First-principles data

Formula	Symmetry	Case	observed	Method	Remark	Result
tetragonal TaKRb2O8	I-42m, tetragonal	-	-	AM05	-	calculated widest gap near the Fermi level 3.230 eV; calculated gap between filled and empty levels 3.230 eV
monoclinic ordered Sn0.1Si0.4Ge0.5	Cm, monoclinic	substitutional B on the Si site (site 3 of 4), 1 in 12	-	GFN1-xTB (tight binding)	-	calculated widest gap near the Fermi level 0.270 eV; calculated gap between filled and empty levels 0.000 eV
cubic SnOS	P213, cubic	substitutional N on the O site, 1 in 16	-	HSEsol	-	calculated widest gap near the Fermi level 0.490 eV; calculated gap between filled and empty levels 0.490 eV; net spin moment of the cell 1 μB; largest spin moment on one atom 0.702 μB
orthorhombic PbSnF4 (lead tin tetrafluoride)	C2221, orthorhombic	substitutional In on the Sn site, 1 in 4	undoped PbSnF4 (fluorite, Fm-3m): band gap 3.5 eV (quenched to room temperature)	LDA	-	calculated widest gap near the Fermi level 1.374 eV; calculated gap between filled and empty levels 0.248 eV
trigonal ordered GaTe0.5Se0.5	P3m1, trigonal	neutral Se vacancy (site 3 of 4), 48-atom cell	GaTe0.5Se0.5 (alloy, monoclinic, C2/m): band gap 1.8 eV (nanostructure, photoluminescence)	HSE06@PBE	-	calculated widest gap near the Fermi level 0.514 eV; calculated gap between filled and empty levels 0.514 eV
monoclinic Sn3Cd3Cu2O8	C2, monoclinic	neutral Sn vacancy (site 1 of 2), 32-atom cell	-	PBEsol	-	calculated widest gap near the Fermi level 0.329 eV; calculated gap between filled and empty levels 0.329 eV
tetragonal Mn2K3Cl7	I4/mmm, tetragonal	-	-	PBE	-	calculated widest gap near the Fermi level 1.184 eV; calculated gap between filled and empty levels 1.184 eV
rhombohedral GaInO3	R-3, rhombohedral	-	GaInO3 (β-Ga2O3 type, C2/m): band gap 3.3 eV (approximate)	HSE06@PBE	-	calculated widest gap near the Fermi level 3.286 eV; calculated gap between filled and empty levels 3.286 eV
GeSi2N4	I-42d	In substituting for Si, 25% In	-	PBE	-	calculated widest gap near the Fermi level 1.770 eV; calculated gap between filled and empty levels 0.000 eV
monoclinic MnPS3 (manganese thiophosphate)	C2/m, monoclinic	-	band gap 3.0 eV	LDA	-	calculated widest gap near the Fermi level 1.023 eV; calculated gap between filled and empty levels 1.023 eV
rhombohedral TiSiC2	R3m, rhombohedral	neutral Si-on-C antisite (next to 1 Si and 3 Ti), under -1% of biaxial strain in the (0001) plane (on the ordered crystal's own axes), 64-atom cell	-	HSE06	-	calculated widest gap near the Fermi level 1.622 eV; calculated gap between filled and empty levels 1.622 eV
monoclinic ordered Na0.5Li0.5Ta0.5Nb0.5O3	C2, monoclinic	-	-	HSE06@PBE	-	calculated widest gap near the Fermi level 5.950 eV; calculated gap between filled and empty levels 5.950 eV
monoclinic SiGe2N4	P21/m, monoclinic	neutral N vacancy (site 2 of 4), 28-atom cell	-	PBEsol	-	calculated widest gap near the Fermi level 0.886 eV; calculated gap between filled and empty levels 0.000 eV
2H-tungsten(IV) sulfide	P63/mmc, hexagonal	-	band gap 1.4 eV (bulk, indirect)	PBEsol	-	calculated widest gap near the Fermi level 0.989 eV; calculated gap between filled and empty levels 0.989 eV
GaS (gallium monosulfide)	-	neutral Ga vacancy in a sheet, 36-atom cell	-	PBE	-	calculated widest gap near the Fermi level 1.659 eV; calculated gap between filled and empty levels 0.000 eV
monoclinic ordered PbZr0.5Ti0.5O3	Pm, monoclinic	-	-	AM05	-	calculated widest gap near the Fermi level 2.361 eV; calculated gap between filled and empty levels 2.361 eV
α-trisilicon tetranitride	P31c, trigonal	substitutional C on the N site (site 4 of 4), 1 in 16	undoped Si3N4 (P31c): optical gap 5.6 eV (powder, diffuse reflectance edge)	PBE0@PBE	doubtful	calculated widest gap near the Fermi level 3.280 eV; net spin moment of the cell 1 μB
MgZnO2	R-3m	In substituting for Zn, 1 in 7	MgZnO2 (alloy, P63mc): band gap 4.5 eV (film)	PBE	-	calculated widest gap near the Fermi level 1.983 eV; calculated gap between filled and empty levels 0.000 eV
rock-salt LiBr	Fm-3m	Mn substituting for Li, 12.5% Mn	undoped LiBr (rock salt, Fm-3m): band gap 7.6 eV (mostly low-temperature values)	HSE06	doubtful: the moment doesn't fit the electron count, so bands are partly filled on this k-mesh	calculated widest gap near the Fermi level 3.320 eV; calculated gap between filled and empty levels 0.000 eV; net spin moment of the cell 4.25 μB; largest spin moment on one atom 3.896 μB
zinc-blende GaN	F-43m	neutral N vacancy, 32-atom cell	undoped GaN (zincblende, F-43m): band gap 3.3 eV (0 K, direct)	r2SCAN	-	calculated widest gap near the Fermi level 2.892 eV; calculated gap between filled and empty levels 0.000 eV
monoclinic ordered W0.5Mo0.5Te1.25S0.25Se0.5	Cm, monoclinic	neutral Te vacancy (site 5 of 5), 24-atom cell	-	r2SCAN	-	calculated widest gap near the Fermi level 0.418 eV; calculated gap between filled and empty levels 0.418 eV
trigonal ordered Cd0.5Zn0.5S0.5Se0.5	P3m1, trigonal	under -1.5% of biaxial strain in the (0001) plane (on the ordered crystal's own axes)	Cd0.5Zn0.5S0.5Se0.5 (wurtzite, P63mc): band gap 2.45 eV (film, 300 K, optical transmission)	HSE06@PBE	-	calculated widest gap near the Fermi level 1.667 eV; calculated gap between filled and empty levels 1.667 eV
HfZrGe2O8	C2	-	-	HSE06@PBE	-	calculated widest gap near the Fermi level 6.137 eV; calculated gap between filled and empty levels 6.137 eV
trigonal Bi3TeSe2	P3m1, trigonal	neutral Bi vacancy (site 6 of 6), 36-atom cell	-	HSE06	-	calculated widest gap near the Fermi level 0.267 eV; calculated gap between filled and empty levels 0.000 eV
triclinic PdCuNa4F8	P-1, triclinic	neutral F vacancy (site 3 of 4), 28-atom cell	-	HSE06	doubtful	calculated widest gap near the Fermi level 2.509 eV
antiperovskite Ca3NBi	-	substitutional Sn on the Bi site, 14.3% Sn	-	r2SCAN	-	calculated widest gap near the Fermi level 0.577 eV; calculated gap between filled and empty levels 0.000 eV
rutile magnesium difluoride	-	neutral F vacancy, under -1.6% of biaxial strain in the (001) plane, 24-atom cell	undoped MgF2 (P42/mnm): band gap 12.0 eV	HSE06@PBE	-	calculated widest gap near the Fermi level 6.142 eV; calculated gap between filled and empty levels 1.429 eV; net spin moment of the cell 1 μB; largest spin moment on one atom 0.040 μB
AlN (aluminium nitride)	-	-	band gap 6.0 eV (wurtzite, 300 K)	HSE06@PBE	-	calculated widest gap near the Fermi level 5.617 eV; calculated gap between filled and empty levels 5.617 eV
calcite-type ScBO3	R-3c	Ge substituting for B, 1 in 8	-	PBEsol	-	calculated widest gap near the Fermi level 2.544 eV; calculated gap between filled and empty levels 0.417 eV
phenacite-type trigermanium tetranitride	-	-	-	LDA	-	calculated widest gap near the Fermi level 1.976 eV; calculated gap between filled and empty levels 1.976 eV
MgZnGe2O6	R3	neutral Mg interstitial, 40-atom cell	-	PBEsol	-	calculated widest gap near the Fermi level 2.486 eV; calculated gap between filled and empty levels 0.602 eV
monoclinic ordered Ge0.5Si0.5O2	P21, monoclinic	neutral Si vacancy, 24-atom cell	-	HSE06@PBE	-	calculated widest gap near the Fermi level 2.055 eV; calculated gap between filled and empty levels 2.016 eV; net spin moment of the cell 4 μB; largest spin moment on one atom 0.572 μB